Simulation summary

ordered Hf0.5Zr0.5S2 in R-3m was studied in DFT (PBE), where its mean atomic volume equals 19 Å3/atom.
germanium dioxide in C222_1 was studied in PBE+D3(BJ), where its mean atomic volume equals 16 Å3/atom. Experimentally, GeO2 (P42/mnm) has a volume of 9.26 Å³/atom (diffraction).
Zr5C3Si2 in R-3m (at 3 GPa) was studied in DFT (LDA), where its mean atomic volume equals 15 Å3/atom.
Within PET-OMAD-S (machine-learned potential), Sn3Si7 in I-4m2 (+0.75% uniaxial strain along [001]) is found to have a mean atomic volume of 24 Å3/atom.
TiAs in Fm-3m (-4.5% biaxial strain in the (001) plane) was studied in PET-OMat-S (machine-learned potential), where its mean atomic volume equals 16 Å3/atom.
Within DFT (r2SCAN), WTiO4 in Pmmm ((100) in-plane biaxial strain of +3%) is found to have a mean atomic volume of 11 Å3/atom.
Within PET-OMAD-S (machine-learned potential), CsCl-type potassium chloride is found to have a mean atomic volume of 26 Å3/atom. Experiment gives KCl (Fm-3m) a volume of 30.94 Å³/atom (diffraction).
NbWO4 in Cmmm ((001) in-plane biaxial strain of -1.2%) was studied in DFT (PBE), where its mean atomic volume equals 11 Å3/atom.
AlCNi3 in Pm-3m was studied in MACE-MPA-0 (machine-learned potential), where its mean atomic volume equals 11 Å3/atom.
Within DFT (r2SCAN), ordered Cd0.25Zn0.75Se0.5Te0.5 in Pm (at 1 GPa) is found to have a mean atomic volume of 26 Å3/atom.
Within MACE-MPA-0 (machine-learned potential), FeCoNi2 in Pmm2 (-1.2% biaxial strain in the (100) plane) is found to have a mean atomic volume of 11 Å3/atom.
ordered ZnSe0.5Te0.25S0.25 in Pmm2 was studied in Stillinger-Weber (force field), where its mean atomic volume equals 24 Å3/atom.
ordered Si0.5Ge0.5 in Cm was studied in r²SCAN+rVV10, where its mean atomic volume equals 21 Å3/atom.
Within optB88-vdW, ordered Sn0.25Ge0.75S0.5Se0.5 in Pm is found to have a mean atomic volume of 25 Å3/atom.
Within PET-OMat-S (machine-learned potential), HfSi4C5 in P3m1 is found to have a mean atomic volume of 12 Å3/atom.
ordered ReSe0.25Te1.75 in P3m1 was studied in rev-vdW-DF2, where its mean atomic volume equals 25 Å3/atom.
Ga3AlAs4 in Amm2 was studied in GFN1-xTB (tight binding), where its mean atomic volume equals 23 Å3/atom.
BaSrMgReO6 in F-43m was studied in DFT (PBE), where its mean atomic volume equals 13 Å3/atom.
Within DFT (PBEsol), ordered In0.5Ga0.5N in Cm ((010) in-plane biaxial strain of -2.25%) is found to have a mean atomic volume of 13 Å3/atom.
Within MACE-MPA-0 (machine-learned potential), Ni2AsBr in P-4m2 (+2.4% uniaxial strain parallel to [100]) is found to have a mean atomic volume of 19 Å3/atom.
Within DFT (PBEsol), Y4SiO8 in C2/m (at 1.5 GPa) is found to have a mean atomic volume of 13 Å3/atom.
Within PBE+D3(BJ), CdZn5Te6 in Amm2 is found to have a mean atomic volume of 31 Å3/atom.
rhombohedral Al4C3 in R-3m (+3% biaxial strain in the (0001) plane) was studied in SCAN, where its mean atomic volume equals 12 Å3/atom. When unstrained Al4C3 (R-3m) is measured, the volume is 11.42 Å³/atom (diffraction).
Within DFT (r2SCAN), InGaSe3 in C2/m is found to have a mean atomic volume of 25 Å3/atom.